Formula  Symmetry  System  Method  Remark  Result  observed
MnFeCoNi  I-4m2, tetragonal  -  DFT-PBEsol  -  E_f 0.03 eV per atom  -
HfNi3Si4  Pm  -  PET-OMat-S (machine-learned potential)  -  volume per atom 13.9 Å^3/atom  -
Y2Zn2Pb  P4/mbm, tetragonal  -  vdW-DF-cx  doubtful  average DOS within approximately ±0.2 eV of the Fermi level 0.496 states/eV per atom  -
MgZrZn  P4/nmm  on the lattice of MgZrAg  DFT-HSE06  -  average DOS within approximately ±0.2 eV of the Fermi level 0.550 states/eV per atom  -
C8H6F3NO  P-1  at 1.5 GPa  B3PW91  -  calculated lowest direct band-gap energy E_dir 4.730 eV  -
BaPbNCl  Pmm2, orthorhombic  -  vdW-DF3-opt1  -  average DOS within approximately ±0.2 eV of the Fermi level 0.272 states/eV per atom; average electron speed at the Fermi level 3.956 10⁵ m/s  -
C8H18N2S4  C2/m, monoclinic  -  HSE12s  -  calculated lowest direct band-gap energy E_dir 3.271 eV  -
PbCO3  Pmmn, orthorhombic  at 2 GPa  rev-vdW-DF2  -  volume per atom 11.9 Å^3/atom  PbCO3 (Pnma) at ambient pressure: volume = 13.50 Å³/atom (diffraction)
HfTiAg  P4/mmm, tetragonal  -  DFT-PBEsol  -  E_f -0.09 eV per atom  -
LaMn2Si2N  Cmmm, orthorhombic  -0.5% uniaxial strain along [100]  TM  -  net magnetic moment μ 0.00 μ_B/atom  -
Ba2UP2O10  C2/m, monoclinic  +2.25% biaxial strain in the (100) plane, other dimensions held  DFT-HSE06  -  calculated lowest direct band-gap energy E_dir 4.319 eV; E_strain 4.784 meV/atom; average in-plane stress (tensile positive) 2.000 GPa  -
MnFe2CoNi  Fmm2, orthorhombic  +1% uniaxial strain along [010]  DFT-HSE06  -  average DOS within approximately ±0.2 eV of the Fermi level 0.361 states/eV per atom; spin polarization around the Fermi energy -42.98 %; highest spin magnetic moment among all atomic sites 3.541 μ_B  -
ordered CdS0.8Te0.2  I-4, tetragonal  -  DFT-r2SCAN  -  calculated lowest direct band-gap energy E_dir 1.366 eV  CdS0.8Te0.2 (alloy, wurtzite, P63mc): optical gap = 2.0 eV (film, direct allowed transition, optical transmission)
Ti2Fe2RhNiAl2  P-4m2, tetragonal  -  PET-OMat-S (machine-learned potential)  -  G_H 90.72 GPa; Young's modulus E in the Hill approximation 233.1 GPa; elastic modulus C11 312.1 GPa; elastic modulus C12 100.0 GPa; elastic modulus C13 126.5 GPa; elastic modulus C33 291.0 GPa  -
ordered BeZnS0.5Te1.5  Pmm2, orthorhombic  at 2 GPa  DFT-HSE06  -  volume per atom 22.5 Å^3/atom  -
Ag3VTe4  P-43m, cubic  -  DFT-r2SCAN  -  E_f -0.20 eV per atom  -